First-principles data

Calculations on tetragonal lead titanate (under biaxial strain of +1% in the (001) plane, other dimensions fixed) with DFT-PBE yield a mean distance to the nearest neighbour of 1.997 Å, a shortest distance from Pb to its first shell of neighbours of 2.489 Å and a longest distance from Pb to its first shell of neighbours of 2.489 Å.
Calculations on Zr₃Si₃Sb₈ (#174) with PET-OMAD-S (machine-learned potential) yield a volume of 23.3 Å³/atom.
With MACE-MPA-0 (machine-learned potential), we obtain for Ni₆AuCu₂Sn₃ (#71) (biaxially strained by -2% in the (100) plane) a volume of 13.6 Å³/atom.
Calculations on arsenic trisulfide (#12) with PBE+D3(BJ) yield a density of 3.988 g/cm³, a mean distance to the nearest neighbour of 2.382 Å, a lattice constant a of 12.86 Å, a lattice constant b of 3.576 Å, a lattice constant c of 8.960 Å and a β of the conventional cell of 95.91 °. In experiments on As2S3 (auripigment (orpiment), P21/c), the density is 3.49 g/cm³.
With DFT-PBEsol, we obtain for HfZrNb₂O₈ (#6) (uniaxial [001] strain of -1.5%) (remark: doubtful) a density of states within about 0.4 eV of the Fermi level of 0.427 states/eV per atom.
With PBE+U, we obtain for CaLaCr2O6 (Pc) a formation energy of -2.91 eV/atom.
With DFT-PBE, we obtain for Ru₃RhCo₂Al₆ (#8) (biaxially strained by -2.4% in the (001) plane) (remark: doubtful) a density of states within about 0.4 eV of the Fermi level of 0.463 states/eV per atom.
With PET-OMat-S (machine-learned potential), we obtain for Ti4Cr2CN (P-3m1) a lowest optical phonon at the zone centre (negative if imaginary) of 45.02 cm⁻¹.
With DFT-PBEsol, we obtain for CdSnGe₂O₇ (#5) (under biaxial strain of -2.4% in the (001) plane, other dimensions fixed) a hole mass (harmonic mean over directions) of 2.341 m_e, an energy relative to the unstrained cell of 14.10 meV/atom and a mean in-plane stress, positive in tension of -7.140 GPa.
Calculations on magnesium cobaltite (#59) (biaxially strained by -3.6% in the (100) plane) with r²SCAN+rVV10 yield a calculated smallest direct gap of 1.420 eV.
Calculations on TiTaAlC (P-3m1) (P-3m1 order with 0% unlike pairs) with DFT-PBEsol yield a density of states within about 0.4 eV of the Fermi level of 0.327 states/eV per atom.
With DFT-PBEsol, we obtain for InGaO₃ (#155) a volume of 11.1 Å³/atom. Experimentally, InGaO3 (P63/mmc) has a volume of 11.42 Å³/atom (diffraction).
With PET-OMAD-S (machine-learned potential), we obtain for Sr2InVO6 (Fm-3m) a volume of 12.5 Å³/atom.
Calculations on Al₄P₃As (#160) (applied [0001]–[11-20] shear of +1.5%) with DFT-PBE yield a lowest optical phonon at the zone centre (negative if imaginary) of 69.39 cm⁻¹, a mean electronic relative permittivity of 8.466 and a long-wavelength refractive index (mean over directions) of 2.910.
Calculations on aluminum tantalate (#115) with DFT (LDA) (remark: doubtful) yield a mean electron effective mass of 0.82 m_e.
With MACE-MPA-0 (machine-learned potential), we obtain for LaAgO₂ (#166) a volume of 20.0 Å³/atom.